DFT results

BiTiLaO₆ in P312
functional: SevenNet-l3i5 (machine-learned potential)
bulk elastic modulus: 117 GPa

GePb₃C₄ in R3m
functional: optB88-vdW
V/N: 18 Å^3/atom

calcite-type cobaltous carbonate
functional: MACE-MPA-0 (machine-learned potential)
V/N: 10 Å^3/atom
observed: volume = 9.39 Å³/atom (diffraction)

ZrHfN₂ in Pmmn
functional: DFT-PBE
V/N: 12 Å^3/atom

Sn₂NaAs₂ in R-3m, biaxially strained by +1% in the (0001) plane
functional: PET-OMat-S (machine-learned potential)
strain energy: 1.699 meV atom⁻¹
average of the two in-plane principal stresses (tension taken as positive): 1.010 GPa

BiCuCl₄ in C2/m
functional: PBE+D3(BJ)
formation energy from the elements: -0.8 eV/atom

Al₂GaInO₆ in R3, ordered R3 structure with 62% unlike-atom pairs
functional: SevenNet-l3i5 (machine-learned potential)
V/N: 10 Å^3/atom

Mo₃Ti₂HfN₆ in P3m1, +1.6% biaxial strain parallel to (0001), zero out-of-plane strain
functional: DFT-r2SCAN
average nearest-neighbour interatomic distance: 2.185 Å
shortest Ti–neighbor distance in the first coordination shell: 2.130 Å
longest Ti bond length in the first coordination shell: 2.164 Å

BiNbSe2Te2 in P-6m2
functional: PW91
remark: doubtful: it includes the strain energy of another functional's geometry
formation energy from the elements: -0.3 eV/atom

Nb₂Ti₃C₂N₃ in R3m, +2.25% biaxial strain parallel to (0001), zero out-of-plane strain
functional: DFT-PBE
average nearest-neighbour interatomic distance: 2.199 Å
shortest C–neighbor distance in the first coordination shell: 2.183 Å
longest C bond length in the first coordination shell: 2.213 Å

nickelous bromide in R-3m
functional: r2SCAN+rVV10
total magnetic moment per atom: 0.0 Bohr magnetons per atom

Pt6Ge2Si in P-62m
functional: DFT (LDA)
remark: without LO-TO splitting
highest phonon wavenumber at q = 0 (without LO–TO splitting): 335 1/cm

EuSrTi2O6 in P4/mmm
functional: DFT-PBEsol
V/N: 12 Å^3/atom

manganese metagermanate ilmenite, at 15 GPa
functional: DFT-r2SCAN
lattice parameter along the a axis: 4.926 Å
c lattice constant: 13.90 Å
volumetric mass density: 5.986 g cm⁻³
average nearest-neighbour interatomic distance: 1.881 Å
shortest Mn–neighbor distance in the first coordination shell: 2.035 Å
longest Mn bond length in the first coordination shell: 2.243 Å
observed: MnGeO3 (ilmenite, R-3): a = 5.015 Å (high-pressure phase); MnGeO3 (orthopyroxene (enstatite type), Pbca) at ambient pressure: density = 4.777 g/cm³ (X-ray lattice constants)

hexagonal boron nitride
functional: DFT-HSE06
computed bandgap energy: 4.8 eV
observed: band gap = 5.97 eV (hexagonal, bulk)

Sn₂SSe₂Te in P3m1, at 2 GPa
functional: PBE+D3(BJ)
V/N: 25 Å^3/atom